When PdPt3Ge4 [Pm] is calculated with DFT (PBEsol), the density of states within about 0.2 eV of the Fermi level is 0.262 states/eV per atom.

When NaBaGaF₆ [P312] is calculated with PET-MAD-S 1.6 (machine-learned potential), the volume is 16.1 Å³/atom.

We ran DFT (PBEsol) on CdV2SnO6 [R3] and found that its density of states within about 0.2 eV of the Fermi level is 0.622 states/eV per atom, its spin polarisation near the Fermi level is 99.58 % and its largest spin moment on one atom is 0.913 μB.

We ran HSE06@PBE on ordered Sn₀.₀₆₂₅Si₀.₄₃₇₅Ge₀.₅ [Cm] and found that its computed smallest direct gap is 0.984 eV.

When Y2O2Se [P-3m1] (+2% uniaxial strain along [0001], other dimensions held) is calculated with SevenNet-l3i5 (machine-learned potential), the energy relative to the unstrained cell is 3.848 meV/atom and the uniaxial stress, positive in tension is 3.430 GPa.

When In₈GeSiO₁₆ [P1̄] (external pressure of 6 GPa) is calculated with TPSS, the mean electron effective mass is 0.21 m_e.

When TiSi [Cmmm] (+0.8% equibiaxial strain in (010)) is calculated with DFT (PBEsol), the volume is 14.2 Å³/atom.

We ran DFT (PBE) on ordered Zn₀.₈Hg₀.₂Te [Imm2] and found that its formation energy is -0.40 eV/atom.

When Ba₂LaCu₂VO₈ [P4/mmm] is calculated with MACE-MPA-0 (machine-learned potential), the volume is 13.4 Å³/atom.

We ran RPBE on GePbCSn [P3m1] (+3% equibiaxial strain in (0001)) and found that its density of states within about 0.2 eV of the Fermi level is 0.266 states/eV per atom, its energy relative to the unstrained cell is 14.62 meV/atom and its mean in-plane stress, positive in tension is 2.864 GPa.

When a 2D slab of TlI is calculated with HSEsol, the computed smallest direct gap is 3.234 eV.

When alpha-Si₃N₄ [P31c] is calculated with GFN1-xTB (tight binding), the volume is 11.4 Å³/atom. Measurements on it find a volume of 10.49 Å³/atom (diffraction).

We ran AM05 on ordered PbS₀.₂Te₀.₈ [I4/mmm] and found that its volume is 32.6 Å³/atom.

We ran DFT (PBEsol) on MgCdZnO3 [P3m1] (+1% biaxial strain in the (0001) plane, other dimensions held) (remark: doubtful: the gap is so narrow that the bands may be crossed or inverted) and found that its computed band gap is 0.13 eV.

When Ga2TeSe [R3m] (-0.75% biaxial strain in the (0001) plane) is calculated with PBEsol+D3 (remark: without LO-TO splitting), the highest zone-center phonon frequency is 307 cm-1.

When MnFe₂Co [P2/m] (+2% equibiaxial strain in (001)) is calculated with r2SCAN meta-GGA, the density of states within about 0.2 eV of the Fermi level is 0.538 states/eV per atom, the mean Fermi velocity is 3.858 10⁵ m/s, the spin polarisation near the Fermi level is -43.33 % and the largest spin moment on one atom is 3.268 μB.

We ran PET-OMat-S (machine-learned potential) on ScAlO₃ [R3c] (+0.8% equibiaxial strain in (0001)) and found that its volume is 10.1 Å³/atom. As measured, unstrained ScAlO3 (Pnma) has a volume of 9.30 Å³/atom (293 K, diffraction).

We ran MACE-MPA-0 (machine-learned potential) on Pb2HgB2O6 [R-3m] and found that its formation energy is -1.66 eV/atom.

When ordered Ga₀.₇₅Al₀.₂₅P [Amm2] (+0.75% equibiaxial strain in (001)) is calculated with GW (G₀W₀@PBE), the computed band gap is 2.00 eV.

We ran DFT (PBEsol) on FeSb₂ [Pnnm] and found that its volume is 19.3 Å³/atom. Experiment gives it a volume of 20.32 Å³/atom (diffraction).

We ran rVV10 on InAlP2 [P-4m2] (+2% biaxial strain in the (001) plane) and found that its energy relative to the unstrained cell is 5.774 meV/atom and its mean in-plane stress, positive in tension is 1.915 GPa.

When CrF2 [P21/c] (+1.2% biaxial strain in the (100) plane) is calculated with r²SCAN+rVV10 (remark: without LO-TO splitting), the highest zone-center phonon frequency is 516 cm-1.

When BiSeCl [Pnma] ([010]–[001] shear strain: +2.25%) is calculated with PBE+D3(BJ), the computed smallest direct gap is 1.708 eV.

When WMoSe₃Te [P3m1] (uniaxial strain ε = -2.25% along [112̄0]) is calculated with rev-vdW-DF2, the mean transverse strain is 0.420 %.